Computed values

At the r2SCAN meta-GGA level, Ga2Al2As3Sb (space group Pm, no. 6) shows a ΔH_f of -0.45 eV per atom.
According to rigid-ion Morse (force field), SnSiO4 (space group Cmmm, no. 65) (pressurized to 4 GPa) has a minimum optical phonon frequency ω_min at the Γ point (imaginary modes negative) of -200.3 cm⁻¹.
At the DFT-LDA level, Zn3SSe2 (space group P3m1, no. 156) (+0.5% [1-100] uniaxial strain) shows an atomic volume of 20.8 Å^3/atom.
At the PET-OMat-S (machine-learned potential) level, Ti3Ni4 (space group R-3, no. 148) shows a ΔH_f of -0.41 eV per atom.
At the r2SCAN meta-GGA level, Ba2ZrTiO6 (space group P4/mmm, no. 123) shows a calculated E_gap of 2.22 eV. In experiments on Ba2ZrTiO6 (alloy, Pm-3m), the band gap is 3.3 eV (diffuse reflectance).
According to SCAN, TaNb3V2N6 (space group P3m1) (-0.75% biaxial strain in the (0001) plane) has a density of electronic states g(E) within roughly 0.4 eV on either side of the Fermi level of 0.136 states/eV per atom.
According to PET-OMAD-S+D3(BJ) (machine-learned potential), Mg3PAs (space group Cmme, no. 67) (-1% biaxial strain parallel to (100)) has a strain energy of 1.782 meV/atom and an average in-plane stress (tensile positive) of -1.353 GPa.
At the TPSS level, stishovite (SiO2) (remark: doubtful: it includes the strain energy of another functional's geometry) shows an energy relative to anatase of -64.67 meV/atom.
According to LDA (VWN), SnPtSe4 (space group P2/m, no. 10) (remark: doubtful) has a density of electronic states g(E) within roughly 0.2 eV on either side of the Fermi level of 0.104 states/eV per atom.
At the vdW-DF level, Al2NI (space group P-6m2) (on the lattice of Ga2NI) shows a density of electronic states g(E) within roughly 0.2 eV on either side of the Fermi level of 0.213 states/eV per atom.
At the r2SCAN+SOC level, PbSiGe (space group Cm, no. 8) shows a calculated E_gap of 0.00 eV.
At the DFT (PBEsol) level, Pb3Zr2TiO9 (space group Pm, no. 6) (-1% biaxial strain parallel to (001)) shows a distance from oxygen to the furthest atom in its first coordination sphere of 2.219 Å and an ε_⊥ (normal to the (001) plane) of 1.298 %.
At the PET-MAD-S 1.6 (machine-learned potential) level, Li2SbNbO6 (space group R3, no. 146) shows an atomic volume of 10.4 Å^3/atom.
According to rigid-ion Morse (force field), MgZn3O4 (space group P-43m, no. 215) (+3% [001] uniaxial strain) has an atomic volume of 11.8 Å^3/atom.
According to HSE06@PBE, CaMgGe (space group F-43m, no. 216) has a calculated lowest direct bandgap of 1.775 eV.
According to r2SCAN+D3(BJ)-ATM, MgZnO2 (space group P-3m1, no. 164) (-2.4% [11-20] uniaxial strain) has an atomic volume of 9.3 Å^3/atom.
According to r2SCAN meta-GGA, Ga4SiO8 (space group C2/m, no. 12) (pressurized to 1.5 GPa) has a unit cell dimension a of 12.26 Å, a lattice parameter b of 2.946 Å, a c of 9.312 Å, a theoretical density of 5.323 g/cm3, an average nearest-neighbour interatomic distance of 1.820 Å and an average Ga-site bond length (first coordination sphere) of 1.924 Å.
At the PBE0@PBE level, YInAlN3 (space group I4mm, no. 107) (pressurized to 5 GPa) shows a calculated lowest direct bandgap of 2.901 eV.
According to DFT (PBEsol), zinc-blende FeN (+2.4% biaxial strain parallel to (001)) has a calculated E_gap of 0.00 eV.
At the PBE+D3(BJ) level, Mg2SnGeO6 (space group R3, no. 146) (+1% biaxial strain parallel to (11-20)) shows a calculated E_gap of 2.03 eV.
At the DFT (PBE) level, LiAu2SbI6 (space group P4/m) shows a ΔH_f of -0.11 eV per atom.
According to RPBE, Ba2ZrSnO6 (space group Fm-3m, no. 225) has a ΔH_f of -2.56 eV per atom.
According to DFT (PBEsol), InGaScAlO6 (space group Cm) (at 2.5 GPa) has a calculated lowest direct bandgap of 2.750 eV.
At the MACE-MPA-0 (machine-learned potential) level, λ-Fe2W shows an atomic volume of 12.2 Å^3/atom.